Calculated properties

| formula | space group | system | functional | result | measured |
|---|---|---|---|---|---|
| Pr2Mn3Ge4 | P2_1/c, No. 14 | - | GGA-PBE | energy of formation -0.34 eV per atom | - |
| YGa2N3 | Immm, No. 71 | - | r²SCAN | calculated band gap 1.35 eV | - |
| alpha-lithium antimonide | - | at 4.5 GPa | GW (G₀W₀@PBE) | calculated smallest direct gap 2.588 eV | Li3Sb (Fm-3m): smallest direct gap = 3.1 eV (film, optical) |
| YInGa6N8 | C2/m | - | PBE0+D3(BJ) | calculated band gap 1.56 eV | - |
| BaPbTi2O6 | P4/mmm | on the lattice of BaPbZr2O6 | mBJ | calculated smallest direct gap 2.322 eV | - |
| Ti4C3N | Pm-3m | - | GFN1-xTB (tight binding) | shear modulus (Hill average) 136.7 GPa; Young's modulus (Hill average) 350.0 GPa; elastic constant C11 450.5 GPa; elastic constant C12 173.0 GPa; elastic constant C44 135.3 GPa | - |
| Na2O | Pnma | +3% uniaxial strain along [100] | PBE+D3(BJ) | mean electron mass 0.29 electron masses | - |
| fluorite-type strontium chloride | - | - | AM05 | calculated band gap 5.49 eV | band gap = 7.5 eV |